Computed values

According to PET-OMat-S (machine-learned potential), Be$_2$Zn$_3$S$_2$Te$_3$ (#160) has a formation energy of -0.49 eV per atom.

At the PET-OMAD-S (machine-learned potential) level, CaCuZn (Imma) shows a volume of 17.8 Å³ per atom.

According to DFT-PBEsol, InGa$_2$BSb$_3$P (#8) (+2% biaxial strain in (010), no Poisson relaxation) has a lowest optical phonon at the zone centre (negative if imaginary) of 36.87 cm⁻¹.

According to PET-OMat-S (machine-learned potential), Sc$_6$BiSb$_3$Te$_2$ (#5) has a bulk modulus of 61 GPa.

At the PET-OMat-S (machine-learned potential) level, Ta2HfSi6 (C222) shows a lowest optical phonon at the zone centre (negative if imaginary) of 93.31 cm⁻¹.

According to DFT-HSE06, Hg$_5$S$_4$Se (#160) has a volume of 26.6 Å³ per atom.

In experiments on unstrained SiC (3-layer polytype, F-43m), the highest zone-centre phonon is 795 cm⁻¹ (Raman). According to Tersoff (force field), 2H-silicon carbide (shear strain of +3.6% between the [11$\bar{2}$0] and [1$\bar{1}$00] directions) (remark: without LO-TO splitting) has a highest zone-center phonon frequency of 1018 cm⁻¹.

At the DFT-HSE06 level, Rb$_2$TiBr$_4$Cl$_2$ (#139) shows a calculated band gap of 2.61 eV.